- Cs₂MgHg₂Te₄ [I4̄2d]: PBE average volume per atom 63.0 Å³/atom
- Sr₂Ca₅N₁₀ [C2/m]: r2SCAN average volume per atom 14.9 Å³/atom
- EuHgBi₂ [I4/mmm]: r²SCAN+rVV10 average volume per atom 28.5 Å³/atom
- Li₂IrO₄ [P2/c]: r2SCAN average volume per atom 10.6 Å³/atom
- La₂Rh₃IrSi₄ [Ibam]: PBEsol average volume per atom 17.2 Å³/atom
- CsCoFeO₄ [I4̄]: r²SCAN+U average volume per atom 19.9 Å³/atom
- SrBC₂Cl [Ama2]: r2SCAN average volume per atom 17.0 Å³/atom
- CmNiAl₂ [Cmcm]: r2SCAN average volume per atom 18.1 Å³/atom
- AlCrO4H2 [P-3m1]: r2SCAN average volume per atom 8.0 Å³/atom
- IrPSe [Pca2₁]: rev-vdW-DF2 average volume per atom 16.7 Å³/atom
- rubidium tetrachloropalladate (Rb₂PdCl₄) [P4/mmm]: PBE average volume per atom 34.5 Å³/atom
- BaZnSbAs [P4/nmm]: r2SCAN average volume per atom 27.5 Å³/atom
- RbVF₃ [P6₃/mmc]: r²SCAN+rVV10 average volume per atom 14.9 Å³/atom [observed: RbVF3 (Pm-3m): volume = 14.63 Å³/atom (diffraction)]
- Be3SiB2 [Pn-3m], no spin: r2SCAN average volume per atom 8.5 Å³/atom
- Ni₂TiSi [Fm3̄m]: PBE average volume per atom 12.2 Å³/atom
- Ba2InS3Br [Ama2]: r²SCAN+rVV10 average volume per atom 31.2 Å³/atom
- ZrTiNb [P3m1]: PBE average volume per atom 19.5 Å³/atom
- Mn₃Br₈ [R3̄m]: r²SCAN+rVV10 average volume per atom 26.7 Å³/atom
- W2CrReB4 [Pmm2], no spin: r2SCAN average volume per atom 9.8 Å³/atom
- ZnSn₃S₄ [R3m]: r²SCAN+rVV10 average volume per atom 25.6 Å³/atom
- BaFeO3 [P-3m1]: r²SCAN+U average volume per atom 14.1 Å³/atom [observed: BaFeO3 (R3m): volume = 13.08 Å³/atom (293 K, diffraction)]
- Cs2La(N3)Te2 [P-3m1]: r2SCAN average volume per atom 35.9 Å³/atom
- ordered CsK₂Sb₀.₅P₀.₅ [R3̄m]: r²SCAN+rVV10 average volume per atom 35.8 Å³/atom
- As3POS5 [Cm]: r2SCAN average volume per atom 27.4 Å³/atom